GaZn₂CuS₄ (I4̄2m, #121) was studied in r2SCAN+D3(BJ), where its theoretical band gap equals 1.84 eV. Within DD-RSH-CAM+SOC, Lu₂O₂Te (P3̄m1, #164) (+0.5% (101̄0) biaxial strain) is found to have a theoretical band gap of 0.96 eV. Within HSE06, TiZrSi (Fmmm, #69) is found to have a theoretical band gap of 0.00 eV. Within HSE06, SnPb2CGe2 (I-4m2) is found to have a theoretical band gap of 0.00 eV. SrBa₄O₅ (I4/m, #87) was studied in HSE06, where its theoretical band gap equals 3.49 eV. Zn₅Au (P6̄2m, #189) was studied in PBEsol, where its theoretical band gap equals 0.00 eV. W₃NbCN₃ (Amm2, #38) was studied in r²SCAN, where its theoretical band gap equals 0.00 eV. NiFe₂Mn₂ (I4mm, #107) ([001] axis strained uniaxially by +0.5%) was studied in PBEsol (remark: doubtful), where its theoretical band gap equals 0.00 eV. Within HISS, WMoO₆ (P1̄, #2) is found to have a theoretical band gap of 3.52 eV. TiSi₃C₄ (R3m, #160) (8 GPa) was studied in RS-DDH, where its theoretical band gap equals 1.83 eV. YZrLi2 (Fm-3m) (on the lattice of YZrZn2) was studied in PBEsol, where its theoretical band gap equals 0.00 eV. Within r²SCAN, GaInSc₂O₆ (P3̄m1, #164) (3 GPa) is found to have a theoretical band gap of 2.88 eV. Within r2SCAN0, Al₂PAs (P4̄m2, #115) (-3% (110) biaxial strain) is found to have a theoretical band gap of 2.75 eV. Within AM05, Ba3Cu2AgO6 (C2/m) is found to have a theoretical band gap of 0.00 eV. CdCrSn (P4/nmm) was studied in LDA, where its theoretical band gap equals 0.00 eV. Within DD-PBE0, Al₂InN₃ (P3m1, #156) ([0001] axis strained uniaxially by +1%) is found to have a theoretical band gap of 2.33 eV. Within PBEsol+DMFT, Al₂Mn (P6/mmm, #191) (remark: not the ground state) is found to have a theoretical band gap of 0.00 eV. fluorite-type cobalt disilicide (+2% (001) biaxial strain) was studied in PBEsol, where its theoretical band gap equals 0.00 eV. AuRaTeF (P4/nmm, #129) was studied in HSE06, where its theoretical band gap equals 1.27 eV. Within LDA, ScCuSi (P63/mmc) (+1.6% biaxial strain in the (0001) plane) is found to have a theoretical band gap of 0.00 eV. As2SSe2 (R-3m) was studied in rev-vdW-DF2, where its theoretical band gap equals 0.33 eV. Experiment gives As2SSe2 (amorphous) an optical gap of 1.62 eV (298 K, photon energy where absorption coefficient is about 8 cm-1, optical transmission). zirconium titanate (ZrTiO₄) (C2, #5) (-1.5% (001) biaxial strain) was studied in GW (G₀W₀@PBE), where its theoretical band gap equals 4.17 eV. In the lab, unstrained ZrTiO4 (alloy, Pbcn) shows a band gap of 3.65 eV (diffuse reflectance at room temperature). hexagonal sodium phosphide was studied in WC, where its theoretical band gap equals 0.46 eV. Al₂InP₃ (P3m1, #156) (3 GPa) was studied in LDA, where its theoretical band gap equals 1.10 eV. Within LDA, InGaB2N4 (I-42m) is found to have a theoretical band gap of 2.01 eV. Within HSE12s, Sn₄CuNi (P4/mmm, #123) (+1.2% shear deformation between [110] and [001]) is found to have a theoretical band gap of 0.00 eV. Within HSE03, VBa₂O₄ (I4/mmm, #139) is found to have a theoretical band gap of 1.87 eV. Within r²SCAN, wurtzite H₄NF (9 GPa) is found to have a theoretical band gap of 6.80 eV. Ca3Al2As4 (C2/c) (+2.4% biaxial strain in the (010) plane) was studied in PBEsol, where its theoretical band gap equals 1.03 eV. Within PBEsol, Sc₄P₃Se (Pm3̄m, #221) is found to have a theoretical band gap of 0.00 eV. Rb2HfCl2I4 (C2/m) was studied in r2SCAN+SOC, where its theoretical band gap equals 2.58 eV. Within HLE17, Al₂GaIn₂N₅ (R3m, #160) is found to have a theoretical band gap of 1.20 eV.